GaMg3Ca2 (space group R-3m, #166), substitutional In impurity at the Ga site, substitution level 1/4 by DFT-r2SCAN -> lattice constant a 6.032 Å, lattice constant c 14.90 Å, mean distance from the doped site to its 6 nearest neighbours 3.091 Å, change in volume per atom 1.476 %
CaMgLa2 (space group P4/mmm), Zr substituting for Ca, 1 in 8 by DFT-r2SCAN -> lattice constant a 4.054 Å, lattice constant c 8.515 Å, mean distance from the doped site to its 14 nearest neighbours 3.816 Å, change in volume per atom -2.649 %
zircon VLuO4 by DFT-HSE06 -> lattice constant a 7.036 Å, lattice constant c 6.210 Å; vs experiment: a = 7.023, c = 6.231 Å (powder XRD at ambient conditions)
Ca5Y3S8 (space group R-3m) by DFT-r2SCAN -> lattice constant a 7.917 Å, lattice constant c 19.53 Å
V2MgO5 (space group Cmcm, #63) by DFT-PBEsol -> lattice constant a 3.655 Å, lattice constant b 10.03 Å, lattice constant c 10.96 Å; vs experiment: a = 3.692 Å (X-ray diffraction, on the paper's own axes)
double perovskite NbAlSr2O6, substitutional Be impurity at the Al site, substitution level 1/4 by DFT-r2SCAN -> lattice constant a 7.800 Å, mean distance from the doped site to its 6 nearest neighbours 1.983 Å, change in volume per atom 0.482 %
CrLiP2O7 (space group P21, #4), substitutional As impurity at the O site (site 1 of 7), substitution level 1/28 by DFT-r2SCAN -> lattice constant a 4.904 Å, lattice constant b 8.045 Å, lattice constant c 7.038 Å, mean distance from the doped site to its nearest neighbour 2.190 Å, change in volume per atom 3.796 %
MoFeMn2O6 (space group R3, #146), substitutional N impurity at the O site (site 1 of 2), substitution level 1/24 by DFT-PBEsol -> lattice constant a 4.908 Å, lattice constant c 14.15 Å, mean distance from the doped site to its 4 nearest neighbours 1.935 Å, change in volume per atom -1.563 %
Al5Co4Ti (space group P4/mmm, #123) by DFT-r2SCAN -> lattice constant a 2.812 Å, lattice constant c 15.43 Å
BaNiCu2 (space group R-3m), Fe substituting for Cu, 1 in 16 by DFT-r2SCAN -> lattice constant a 4.178 Å, lattice constant c 16.40 Å, mean distance from the doped site to its 6 nearest neighbours 2.453 Å, change in volume per atom 0.383 %
Y5Ge3 (space group P63/mcm, #193), substitutional Sc impurity at the Ge site, with 8.33% scandium by DFT-r2SCAN -> lattice constant a 8.545 Å, lattice constant c 6.434 Å, mean distance from the doped site to its 11 nearest neighbours 3.258 Å, change in volume per atom 1.432 %
RuAg2Zn5 (space group Fmmm) by DFT-r2SCAN -> lattice constant a 5.524 Å, lattice constant b 5.526 Å, lattice constant c 15.19 Å
orthorhombic LaGaO3 (space group Pnma), Ge substituting for O (site 1 of 2), 1 in 24 by DFT-HSE06 -> lattice constant a 6.251 Å, lattice constant b 7.521 Å, lattice constant c 5.761 Å, mean distance from the doped site to its 2 nearest neighbours 2.157 Å, change in volume per atom 12.95 %
CsAgCdTe2 (space group I-4m2) by DFT-r2SCAN -> lattice constant a 4.636 Å, lattice constant c 16.00 Å
Bi2Pt (space group P-3m1, #164) by DFT-r2SCAN -> lattice constant a 4.134 Å, lattice constant c 5.569 Å
SnHgCu2Te4 (space group I-42m, #121), substitutional Ag impurity at the Cu site, substitution level 1/8 by DFT-r2SCAN -> lattice constant a 6.297 Å, lattice constant c 12.40 Å, mean distance from the doped site to its 4 nearest neighbours 2.755 Å, change in volume per atom 1.467 %
Hf2TiPd2Ni2Sb4 (space group P1), Ag substituting for Ni (site 1 of 2), 1 in 6 by DFT-r2SCAN -> lattice constant a 4.128 Å, lattice constant b 6.748 Å, lattice constant c 7.700 Å, mean distance from the doped site to its 9 nearest neighbours 2.810 Å, change in volume per atom 1.820 %
InAgLaMg (space group F-43m, #216) by DFT-r2SCAN -> lattice constant a 7.364 Å, density 6.420 g/cm³, mean distance to the nearest neighbour 3.189 Å, shortest distance between two atoms 3.189 Å
AlTi2C MAX phase (space group P63/mmc, #194), substitutional W impurity at the Al site, substitution level 1/8 by DFT-r2SCAN -> lattice constant a 3.038 Å, lattice constant c 13.74 Å, mean distance from the doped site to its 12 nearest neighbours 2.944 Å, change in volume per atom -0.938 %
PbCuK2N6O12 (space group Fmmm, #69) by DFT-PBEsol -> lattice constant a 10.61 Å, lattice constant b 10.61 Å, lattice constant c 10.62 Å; vs experiment: a = 10.75, c = 10.5 Å (β, 275 K, pseudotetragonal Fmmm cell, incommensurate structure, on the paper's own axes)
LiCN4H2O, Si substituting for C in a sheet, 1 in 4 by DFT-HSE06 -> lattice constant a 3.540 Å, lattice constant b 7.474 Å, height between the outermost atoms 6.833 Å, mean distance from the doped site to its 3 nearest neighbours 1.715 Å, change in area per atom 3.189 %
ZrHfCSb (space group P63mc, #186) by DFT-r2SCAN -> lattice constant a 3.438 Å, lattice constant c 13.80 Å
InFe2La2 (space group P4/mbm, #127), substitutional Ag impurity at the In site, substitution level 1/6 by DFT-r2SCAN -> lattice constant a 7.421 Å, lattice constant c 4.333 Å, mean distance from the doped site to its 4 nearest neighbours 3.036 Å, change in volume per atom -0.824 %
Al2Ga2BAs5 (space group R3m, #160) by DFT-HSE06 -> lattice constant a 3.900 Å, lattice constant c 48.04 Å, density 4.558 g/cm³, mean distance to the nearest neighbour 2.337 Å, shortest distance between two atoms 2.063 Å
Cs2KNiF6 (space group Fm-3m) by DFT-r2SCAN -> lattice constant a 8.914 Å; vs experiment: a = 8.93 Å (powder)
PuH3 (space group P-3m1), Hf substituting for Pu, 1 in 12 by DFT-PBEsol -> lattice constant a 3.621 Å, lattice constant c 6.473 Å, mean distance from the doped site to its 11 nearest neighbours 2.116 Å, change in volume per atom -2.729 %
Sn3ZrS7Se (space group P1, #1) by rVV10 -> lattice constant a 3.748 Å, lattice constant b 6.542 Å, lattice constant c 12.26 Å
BaTeSe2 (space group P4mm), Rb substituting for Ba, 1 in 8 by DFT-r2SCAN -> lattice constant a 5.403 Å, lattice constant c 4.370 Å, mean distance from the doped site to its 8 nearest neighbours 3.560 Å, change in volume per atom 0.068 %
CrMoC2 (space group P63/mmc, #194), substitutional vanadium impurity at the Cr site, substitution level 1/8 by DFT-PBEsol -> lattice constant a 2.821 Å, lattice constant c 10.80 Å, mean distance from the doped site to its 6 nearest neighbours 2.092 Å, change in volume per atom 0.568 %
Pt5S2Se6Te2 (space group P1, #1), substitutional Bi impurity at the Te site (site 1 of 2), substitution level 1/4 by r2SCAN+D3(BJ) -> lattice constant a 3.760 Å, lattice constant b 5.179 Å, lattice constant c 16.43 Å, mean distance from the doped site to its 3 nearest neighbours 2.737 Å, change in volume per atom -0.566 %
Ga10NiCe2 (space group I4/mmm, #139) by DFT-PBEsol -> lattice constant a 4.262 Å, lattice constant c 25.77 Å
In3N2As (space group P3m1), P substituting for N (site 1 of 2), 1 in 8 by DFT-r2SCAN -> lattice constant a 3.804 Å, lattice constant c 9.625 Å, mean distance from the doped site to its 4 nearest neighbours 2.512 Å, change in volume per atom 4.297 %